ordered Ge0.25Si0.75 (Pmma), ε_[100] = +2%, uniaxial by r2SCAN meta-GGA -> unit cell dimension a 3.963 Å, b-axis length 3.885 Å, cell parameter along the c axis 10.89 Å, density 3.107 g/cc, average nearest-neighbor distance 2.376 Å, shortest Si–neighbor distance in the first coordination shell 2.367 Å
CoPtCu (P4/nmm) by r2SCAN meta-GGA -> unit cell dimension a 2.694 Å, cell parameter along the c axis 10.46 Å, density 13.89 g/cc, average nearest-neighbor distance 2.529 Å
CuIrSrZn (R3m), ε_[1-100] = -1%, uniaxial by r2SCAN meta-GGA -> unit cell dimension a 4.293 Å, cell parameter along the c axis 15.77 Å, density 8.031 g/cc, average nearest-neighbor distance 2.594 Å, shortest Sr–neighbor distance in the first coordination shell 2.903 Å, longest Sr bond length in the first coordination shell 3.750 Å
As2Cr3O2Sr2 (I-4m2), under an applied pressure of 8 GPa by r2SCAN meta-GGA -> unit cell dimension a 3.989 Å, cell parameter along the c axis 17.54 Å, density 6.105 g/cc, average nearest-neighbor distance 2.341 Å, shortest Cr–neighbor distance in the first coordination shell 1.994 Å, longest Cr bond length in the first coordination shell 2.498 Å
NaSe (P-1) by r2SCAN meta-GGA -> unit cell dimension a 4.797 Å, b-axis length 5.060 Å, cell parameter along the c axis 5.684 Å, density 3.040 g/cc, average nearest-neighbor distance 2.675 Å; vs experiment: NaSe (Li2O2 type, P63/mmc): density 3.35 g/cm³
orthorhombic SeSn (Pnma) by r2SCAN+rVV10 -> unit cell dimension a 11.58 Å, b-axis length 4.126 Å, cell parameter along the c axis 4.571 Å, density 6.014 g/cc, average nearest-neighbor distance 2.753 Å, shortest Se–neighbor distance in the first coordination shell 2.753 Å; vs experiment: a = 11.507, b = 4.155, c = 4.447 Å (orthorhombic GeSe-type, Pnma setting, powder diffraction, on the paper's own axes), density 6.179 g/cm³ (273 K)
ordered Mg0.5Zn0.5S (R3m) by r2SCAN meta-GGA -> unit cell dimension a 3.900 Å, cell parameter along the c axis 19.17 Å, density 3.034 g/cc, average nearest-neighbor distance 2.361 Å, shortest Zn–X distance (X any atom) 2.332 Å
ClPo (C2/m), under biaxial strain of +2.25% in the (001) plane by r2SCAN+D3(BJ) -> unit cell dimension a 14.01 Å, b-axis length 4.342 Å, cell parameter along the c axis 10.23 Å, density 6.362 g/cc, average nearest-neighbor distance 2.755 Å, shortest Po–neighbor distance in the first coordination shell 2.557 Å
LaNRu2Si2 (I4/mmm), ε_[110] = -3%, uniaxial by r2SCAN meta-GGA -> unit cell dimension a 4.049 Å, cell parameter along the c axis 11.59 Å, density 7.189 g/cc, average nearest-neighbor distance 2.117 Å, shortest Si–neighbor distance in the first coordination shell 1.740 Å, longest Si bond length in the first coordination shell 1.740 Å
InAl2NAs2 (I-4m2), +1% biaxial strain in the (001) plane by r2SCAN meta-GGA -> unit cell dimension a 3.861 Å, cell parameter along the c axis 15.49 Å, density 4.784 g/cc, average nearest-neighbor distance 2.265 Å, shortest In–neighbor distance in the first coordination shell 2.563 Å, longest In bond length in the first coordination shell 2.563 Å
Sn3Si11 (I-4m2) by r2SCAN meta-GGA -> unit cell dimension a 4.007 Å, cell parameter along the c axis 40.01 Å, density 3.438 g/cc, average nearest-neighbor distance 2.425 Å
CaFe2O3 (Immm) by GGA-PBEsol -> unit cell dimension a 3.099 Å, b-axis length 4.500 Å, cell parameter along the c axis 9.216 Å, density 5.162 g/cc, average nearest-neighbor distance 2.127 Å, mean nearest-neighbour (NN) distance of calcium for a coordination number of 6 2.271 Å